As measured, MgF2 (sellaite, P42/mnm) has a density of 3.148 g/cm³. With GGA-PBE, we obtain for MgF2 (Imma) (Imma symmetry before relaxation) a crystal density of 1.852 g/cm^3, a mean nearest-neighbour distance of 1.923 Å, a lattice parameter a of 3.905 Å, a b of 6.386 Å, a lattice parameter c of 8.961 Å and a shortest interatomic distance involving Mg of 1.882 Å.
Measurements on NaH4N3C3O4 (P-1) find a volume of 9.97 Å³/atom (296 K, diffraction). Calculations on NaH4N3C3O4 (P-1) with PET-MAD-S 1.6+D3(BJ) (machine-learned potential) yield a mean atomic volume of 9.5 Å3/atom.
With PBE+D3(BJ), we obtain for ordered Mo0.5W0.5S2 (P-6m2) a mean atomic volume of 17.3 Å3/atom.
Calculations on Ni2GeSi (P21/m) (+2.4% biaxial strain in the (001) plane, other dimensions held) with GGA-PBEsol yield a mean nearest-neighbour distance of 2.319 Å, a distance from silicon to the closest atom in its first coordination shell of 2.290 Å and a maximum first-shell Si–neighbour separation r_max of 2.433 Å.
With PET-MAD-S 1.6 (machine-learned potential), we obtain for Mg6SeTe5 (Cmmm) an isotropic shear modulus μ (Hill approximation) of 31.28 GPa, a Young's modulus (Voigt–Reuss–Hill average) of 76.55 GPa, a Poisson's ratio (Voigt–Reuss–Hill average) of 0.224, a polycrystalline longitudinal sound velocity of 4.328 km s⁻¹, a polycrystalline transverse sound velocity of 2.582 km s⁻¹ and a Θ_D (elastic) of 289.3 K.
In the lab, unstrained Ga (Cmce) shows a highest zone-centre phonon of 246 cm⁻¹ (Raman scattering). With GGA-PBE, we obtain for Ga-I (+2.4% equibiaxial strain in (100)) (remark: without LO-TO splitting) a highest phonon wavenumber at q = 0 (without LO–TO splitting) of 215 cm-1.
Calculations on NaVS2 (R3m) with LDA yield a density of states within about 0.2 eV of the Fermi energy of 1.093 states/eV per atom, a mean Fermi speed of 0.833 10⁵ m/s, a spin polarization around the Fermi energy of 94.63 % and a largest atomic spin magnetic moment of 1.755 Bohr magnetons.
With GGA-PBE, we obtain for CuFeTa2O7 (C2) (remark: doubtful: it includes the strain energy of another functional's geometry) a formation enthalpy of -2.03 eV per atom.
With GGA-PBE, we obtain for ordered Sc0.5In0.5N (R-3m) (-2% equibiaxial strain in (0001)) a mean atomic volume of 12.0 Å3/atom.
With HSE06@PBE, we obtain for ordered Ge0.5Si2.5N4 (Pm) (under uniaxial strain of -1% in the [100] direction) a calculated smallest direct gap of 5.626 eV.
Calculations on Co2Ni3Cu3 (P4mm) with EAM (force field) yield an incompressibility of 149 GPa.
With GGA-PBE, we obtain for Mn7Co (Im-3m) (remark: doubtful) a formation enthalpy of 0.10 eV per atom.